{"formula": "rutile HfO2", "sg": "P42/mnm", "case": "+2.4% biaxial strain in the (001) plane", "xc": "LDA", "mean atomic volume [Å³/atom]": 12.6, "observed": "unstrained HfO2 (P21/c): volume = 11.53 Å³/atom (diffraction)"}
{"formula": "Sn2PbSi", "sg": "Pmm2", "xc": "PBEsol", "mean atomic volume [Å³/atom]": 32.2}
{"formula": "anti-Ruddlesden–Popper Ba4As2O", "sg": "I4/mmm", "xc": "PBEsol", "mean atomic volume [Å³/atom]": 32.5}
{"formula": "matlockite-type CaClF", "xc": "PBEsol", "mean atomic volume [Å³/atom]": 16.6, "observed": "volume = 17.23 Å³/atom (diffraction)"}